Calculated properties

- Sn₂GeSiO₈ in I-4, no. 82, +0.75% equibiaxial strain in (100): PBEsol volume per atom 10 Å³/atom
- Cs2PbSnCl6 in P4/mmm: PBE computed Eg 1.5 eV
- ordered ZnS₀.₅Se₀.₅ in P3m1, no. 156, +1% equibiaxial strain in (0001): HSE06@PBE computed Eg 2.6 eV
- S in P3221, -1.5% uniaxial strain along [1-100]: PET-MAD-S 1.6+D3(BJ) (machine-learned potential) volume per atom 25 Å³/atom [measured: unstrained S (Fddd): volume = 25.78 Å³/atom (diffraction)]
- CrMnO₄ in Cmmm, no. 65, at 15 gigapascals: PBEsol DOS within ~0.2 eV of EF 0.374 states/eV per atom, near-EF spin polarization -64.24 %, largest on-site spin moment 2.314 μ_B
- K3As in Fm-3m: HSE06@PBE computed min. direct gap 1.349 eV
- ordered SnS₀.₅Se₁.₅ in P3m1, no. 156, keeping the W₂SSe₃ lattice: MS2 computed Eg 0.0 eV
- Cs2RbInF6 in Fm-3m: PBEsol VRH Poisson's ratio 0.353, aggregate compressional wave velocity VP 3.219 km/s, transverse wave speed cT in a polycrystalline solid 1.535 km/s, ΘD (elastic) 186.7 K
- FeNiB₂ in P2₁/m, no. 11, uniaxial ε_[100] = +1.5%, ε⊥ = 0: r²SCAN (remark: doubtful: the average over energy may be far from the value at the Fermi level itself, and can even change the other way) DOS within ~0.2 eV of EF 0.332 states/eV per atom
- Sn₃Bi₂ in Pn-3m, no. 224, +3% uniaxial strain parallel to [111]: PBE length of lattice vector a 7.324 angstrom, mass density 6.553 g/cm3, mean NN distance 3.167 angstrom, minimum distance from Bi to its nearest neighbors 3.166 angstrom, longest center-to-vertex distance in the Bi coordination polyhedron 3.184 angstrom, mean strain normal to the load axis -1.484 %
- HfZrN in Cmmm, no. 65, keeping the HfTiN lattice: PBE mean NN distance 2.129 angstrom, average distance from the Zr site to its 3 nearest neighbors 2.116 angstrom
- HgSn₂ZnS₄ in P4/nmm, no. 129: MACE-MPA-0 (machine-learned potential) (remark: doubtful: it includes the strain energy of another functional's geometry) ΔEf -0.2 eV per atom
- Ge3Sb2S3Te3 in Cm, +1.5% biaxial strain in the (100) plane, other dimensions held: PBE0@PBE computed Eg 1.3 eV
- CoPd₃Si₈ in Cmmm, no. 65: PBE volume per atom 15 Å³/atom
- Fe₂AlB₂ in Cmmm, no. 65: PBEsol net magnetic moment μ 0.5 μB/atom [measured: saturation moment per atom = 0.5 μB (orthorhombic AlFe2B2 type, powder, SQUID magnetometry)]
- h-boron nitride, P63/mmc starting geometry: GW (G0W0@LDA) computed min. direct gap 4.990 eV [measured: BN (hexagonal (layered), P63/mmc): smallest direct gap = 6.42 eV (film, 300 K, photocurrent excitation spectroscopy)]